{"formula": "CaYbBr4", "sg": "Cmmm", "xc": "HSE06", "theoretical band gap [eV]": 3.35}
{"formula": "Ta2Fe3Sn", "sg": "P63/mmc", "xc": "HSE06", "theoretical band gap [eV]": 0.00}
{"formula": "Cs2BaV3F12", "sg": "C2/m", "xc": "HSE06", "theoretical band gap [eV]": 0.00}
{"formula": "SrAlSiH", "sg": "P3m1", "xc": "HSE06", "theoretical band gap [eV]": 1.14, "experiment": "optical gap 0.63 eV (at an unstated temperature, by optical absorption)"}
{"formula": "NiPt6Ga2", "sg": "C2/m", "xc": "r2SCAN", "theoretical band gap [eV]": 0.00}
{"formula": "Tl3UCl7", "sg": "P1", "xc": "HSE06", "theoretical band gap [eV]": 2.94}
{"formula": "Ti4Ir3Cu", "sg": "Fmmm", "xc": "r2SCAN", "theoretical band gap [eV]": 0.00}
{"formula": "Rh", "sg": "Cmcm", "xc": "r2SCAN", "theoretical band gap [eV]": 0.00, "experiment": "Rh (phase not stated): band gap 0 eV (a metal, no gap)"}